{"compound": "AgAl", "space_group": "R-3m", "system": "biaxial ε_∥ = +1.2%, (0001) plane", "method": "LDA", "volume per atom [Å^3/atom]": 16.1}
{"compound": "HfSnS3Se", "space_group": "P3m1", "method": "r²SCAN+D3(BJ)", "volume per atom [Å^3/atom]": 23.4}
{"compound": "Pb5SSeTe3", "space_group": "I4mm", "system": "+1.6% strain applied along the [001] axis", "method": "PET-MAD-S 1.6 (machine-learned potential)", "volume per atom [Å^3/atom]": 32.9}
{"compound": "RuCo7", "space_group": "Amm2", "system": "+2% strain applied along the [010] axis", "method": "SevenNet-l3i5 (machine-learned potential)", "volume per atom [Å^3/atom]": 11.5}
{"compound": "NiIn2SnO6", "space_group": "P-6m2", "system": "+2.4% biaxial strain in the (0001) plane", "method": "PBEsol", "volume per atom [Å^3/atom]": 12.7}
{"compound": "hexagonal-diamond Ge", "system": "biaxial ε_∥ = +1.2%, (0001) plane", "observed": "unstrained Ge (Fd-3m): volume = 22.63 Å³/atom (298 K, diffraction)", "method": "LDA", "volume per atom [Å^3/atom]": 22.3}
{"compound": "TaPd", "space_group": "P4/nmm", "method": "PBE", "volume per atom [Å^3/atom]": 16.7}
{"compound": "Hf4W2BN", "space_group": "P-3m1", "method": "MACE-MPA-0 (machine-learned potential)", "volume per atom [Å^3/atom]": 16.0}